| Formula | Symmetry | Case | Functional | Remark | Result | measured |
|---|---|---|---|---|---|---|
| AsGa7InSb7 | R3m, rhombohedral | - | PBEsol | - | unit-cell edge length a 4.319 angstrom; unit cell dimension c 84.77 angstrom | - |
| B2 CoGa | Pm-3m, cubic | substitutional arsenic on the gallium site (As(Ga)), 1/16 substitution | PBEsol | - | unit-cell edge length a 2.845 angstrom; average distance from the impurity site to the 8 nearest atoms 2.398 angstrom; relative change in volume per atom 0.522 % | - |
| AuMgSc2 | P4/mmm, tetragonal | substitutional silver on the magnesium site (Ag(Mg)), 25% Ag doping | r²SCAN | - | unit-cell edge length a 4.807 angstrom; unit cell dimension c 3.501 angstrom; average distance from the impurity site to the 14 nearest atoms 3.200 angstrom; relative change in volume per atom -0.630 % | - |
| As2CaMn2 | P-3m1, trigonal | substitutional bismuth on the arsenic site (Bi(As)), 1/12 substitution | r²SCAN | - | unit-cell edge length a 4.258 angstrom; unit cell dimension c 7.026 angstrom; average distance from the impurity site to the 4 nearest atoms 2.773 angstrom; relative change in volume per atom 2.418 % | - |
| Al2Cu9Sr3 | C2/m, monoclinic | substitutional nickel on the copper site (Ni(Cu)) (4-fold site), 1/18 substitution | r²SCAN | - | unit-cell edge length a 10.78 angstrom; lattice constant b 12.61 angstrom; unit cell dimension c 4.109 angstrom; average distance from the impurity site to the 4 nearest atoms 2.523 angstrom; relative change in volume per atom -1.200 % | - |
| Sc3Co2Al4 | P-6 | Ga substituting for Al (8-fold site), 1 in 12 | r²SCAN | - | unit-cell edge length a 7.252 angstrom; unit cell dimension c 3.234 angstrom; average distance from the impurity site to the 2 nearest atoms 2.476 angstrom; relative change in volume per atom -0.264 % | - |
| TiMo3S7Te | P3m1 | Ta substituting for Mo (site 3 of 3), 1 in 9 | rVV10 | - | unit-cell edge length a 3.281 angstrom; unit cell dimension c 25.34 angstrom; average distance from the impurity site to the 6 nearest atoms 2.477 angstrom; relative change in volume per atom 0.508 % | - |
| AlInMg3O6 | R3m, rhombohedral | - | r²SCAN | - | unit-cell edge length a 3.279 angstrom; unit cell dimension c 40.39 angstrom | - |
| monazite-type AsLaO4 | - | substitutional silicon on the arsenic site (Si(As)), 1/4 substitution | HSE06 | - | unit-cell edge length a 6.778 angstrom; lattice constant b 7.194 angstrom; unit cell dimension c 8.505 angstrom; average distance from the impurity site to the 4 nearest atoms 1.635 angstrom; relative change in volume per atom -0.352 % | - |
| CdCr2H4K2O10 | P-1, triclinic | - | HSE06 | - | unit-cell edge length a 5.949 angstrom; lattice constant b 6.488 angstrom; unit cell dimension c 7.720 angstrom | a = 5.896, b = 6.446, c = 7.596 Å (single crystal, single-crystal X-ray diffraction, on the paper's own axes) |
| MgPt2SnSr | I-4m2, tetragonal | - | r²SCAN | - | unit-cell edge length a 4.361 angstrom; unit cell dimension c 11.68 angstrom; mass per unit volume 9.279 g cm⁻³; mean nearest-neighbour (NN) spacing 2.812 angstrom; min. internuclear distance 2.648 angstrom | - |
| Ag2CaCu9 | C2/m, monoclinic | - | r²SCAN | - | unit-cell edge length a 8.572 angstrom; lattice constant b 4.949 angstrom; unit cell dimension c 8.426 angstrom | - |
| MoVSe4 | Pmma | - | rVV10 | - | unit-cell edge length a 12.86 angstrom; lattice constant b 3.358 angstrom; unit cell dimension c 5.854 angstrom | - |
| C5Nb4V | - | (110) film, ≈9-Å-thick layer, film plane {321} in the underlying cubic frame | PBEsol | - | unit-cell edge length a 5.383 angstrom; lattice constant b 6.949 angstrom; mean nearest-neighbour (NN) spacing 2.061 angstrom; thickness t measured between outermost atomic centres 7.907 angstrom | - |
| Au9CuIn2 | P4/mmm, tetragonal | substitutional nickel on the gold site (Ni(Au)) (site 3 of 4), 1/18 substitution | r²SCAN | - | unit-cell edge length a 4.102 angstrom; unit cell dimension c 12.36 angstrom; average distance from the impurity site to the 12 nearest atoms 2.883 angstrom; relative change in volume per atom -1.751 % | - |
| Ca4BiTe2Br | I4/mmm | Se substituting for Te, 1 in 10 | r²SCAN | - | unit-cell edge length a 6.317 angstrom; unit cell dimension c 12.81 angstrom; average distance from the impurity site to the 6 nearest atoms 3.067 angstrom; relative change in volume per atom -1.100 % | - |
| AgInNi4 | F-43m, cubic | substitutional iron on the nickel site (Fe(Ni)), 1/16 substitution | PBEsol | - | unit-cell edge length a 6.768 angstrom; average distance from the impurity site to the 6 nearest atoms 2.361 angstrom | - |
| Hf5Pd3 | P4/mmm, tetragonal | - | r²SCAN | - | unit-cell edge length a 3.266 angstrom; unit cell dimension c 14.31 angstrom; mass per unit volume 13.18 g cm⁻³; mean nearest-neighbour (NN) spacing 2.870 angstrom; min. internuclear distance 2.824 angstrom | - |
| GaInSc4 | Amm2, orthorhombic | - | r²SCAN | - | unit-cell edge length a 6.206 angstrom; lattice constant b 4.924 angstrom; unit cell dimension c 8.535 angstrom; mass per unit volume 4.640 g cm⁻³; mean nearest-neighbour (NN) spacing 2.913 angstrom; mean nearest-neighbour (NN) distance of gallium for a coordination number of 11 3.100 angstrom | - |
| PtRu3 | P6_3/mmc, hexagonal | substitutional copper on the ruthenium site (Cu(Ru)), 1/18 substitution | r²SCAN | - | unit-cell edge length a 5.439 angstrom; unit cell dimension c 4.329 angstrom; average distance from the impurity site to the 12 nearest atoms 2.699 angstrom; relative change in volume per atom -0.355 % | - |
| AuMnNiPd | I-4m2, tetragonal | substitutional silver on the nickel site (Ag(Ni)), 1/8 substitution | PBEsol | - | unit-cell edge length a 3.855 angstrom; unit cell dimension c 7.533 angstrom; average distance from the impurity site to the 12 nearest atoms 2.762 angstrom; relative change in volume per atom 1.569 % | - |
| Ba2MgRuO6 | Fm-3m | Os substituting for Ru, 1 in 4 | r²SCAN | not the ground state | unit-cell edge length a 8.070 angstrom; average distance from the impurity site to the 6 nearest atoms 1.870 angstrom; relative change in volume per atom 0.547 % | - |
| A15 AuTa3 | Pm-3n, cubic | substitutional silver on the tantalum site (Ag(Ta)), 1/24 substitution | r²SCAN | - | unit-cell edge length a 5.213 angstrom; average distance from the impurity site to the 14 nearest atoms 3.037 angstrom; relative change in volume per atom -0.177 % | - |
| alpha-O8V2Zn3 | - | substitutional silver on the zinc site (Ag(Zn)) (site 2 of 2), 1/6 substitution | HSE06 | - | unit-cell edge length a 6.112 angstrom; lattice constant b 11.59 angstrom; unit cell dimension c 8.447 angstrom; average distance from the impurity site to the 6 nearest atoms 2.249 angstrom; relative change in volume per atom 2.812 % | - |
| Cd3S2Te | Fdd2, orthorhombic | substitutional bismuth on the tellurium site (Bi(Te)), 1/4 substitution | r²SCAN | - | unit-cell edge length a 8.664 angstrom; lattice constant b 26.08 angstrom; unit cell dimension c 12.10 angstrom; average distance from the impurity site to the 4 nearest atoms 2.861 angstrom; relative change in volume per atom 0.545 % | - |
| lithium niobate-type MgO3Ti | - | substitutional ruthenium on the titanium site (Ru(Ti)), 1/8 substitution | r²SCAN | - | unit-cell edge length a 5.074 angstrom; unit cell dimension c 13.74 angstrom; average distance from the impurity site to the 3 nearest atoms 1.966 angstrom; relative change in volume per atom 0.158 % | - |
| Ti3GaC | R-3m | Pb substituting for Ga, 1 in 7 | r²SCAN | - | unit-cell edge length a 5.884 angstrom; unit cell dimension c 7.207 angstrom; average distance from the impurity site to the 12 nearest atoms 3.026 angstrom; relative change in volume per atom 1.079 % | - |
| HgSSeZn | Cm, monoclinic | substitutional gold on the zinc site (Au(Zn)), doped with 12.5% gold, biaxially strained by -3% in the ordered crystal's own (10-10) plane | PBEsol | - | unit-cell edge length a 7.318 angstrom; lattice constant b 3.939 angstrom; unit cell dimension c 6.485 angstrom; average distance from the impurity site to the 4 nearest atoms 2.513 angstrom; relative change in volume per atom 0.667 % | - |
| Al2BiLaO6 | R3, rhombohedral | substitutional lead on the bismuth site (Pb(Bi)), 1/4 substitution | r²SCAN | - | unit-cell edge length a 5.371 angstrom; unit cell dimension c 13.15 angstrom; average distance from the impurity site to the 6 nearest atoms 2.453 angstrom; relative change in volume per atom -0.084 % | - |
| C6Ge5Si3 | Cm, monoclinic | - | r²SCAN | - | unit-cell edge length a 5.568 angstrom; lattice constant b 3.215 angstrom; unit cell dimension c 19.91 angstrom | - |
| NiO2Sb | C222_1, orthorhombic | - | PBEsol | - | unit-cell edge length a 5.152 angstrom; lattice constant b 8.438 angstrom; unit cell dimension c 4.896 angstrom; mass per unit volume 6.630 g cm⁻³; mean nearest-neighbour (NN) spacing 2.009 angstrom; min. internuclear distance 1.992 angstrom | - |
| B4Ga4P5Sb2Te | P1, triclinic | small pair separation | r²SCAN | - | unit-cell edge length a 7.509 angstrom; lattice constant b 8.381 angstrom; unit cell dimension c 9.722 angstrom; minimum distance between the two tellurium atoms 3.573 angstrom | - |